First-principles data

Mg4Ag3 (I4/mmm) | DFT (PBEsol) | energy of formation -0.2 eV/atom
CSe2 (P42/mnm) | DFT (PBEsol) (remark: doubtful: it includes the strain energy of another functional's geometry) | energy of formation 0.8 eV/atom
Cs2NpBr6 (Fm-3m) | DFT (PBEsol) | energy of formation -1.7 eV/atom; vs experimental value: formation enthalpy = -1682 kJ/mol (298.15 K, selected value of the NEA critical review)
Lu2Pt2In (P4/mbm) | DFT (r2SCAN) | energy of formation -1.2 eV/atom
Ir2Si (Fm-3m) | vdW-DF-cx | energy of formation -0.4 eV/atom
MgGeF6 (P-31c) | DFT (PBEsol) | energy of formation -2.9 eV/atom
Cu2TiSe2Te (Imm2) | DFT (r2SCAN) | energy of formation -0.5 eV/atom
Ti6Tl2O (Fm-3m) | MS-B86bl | energy of formation -0.6 eV/atom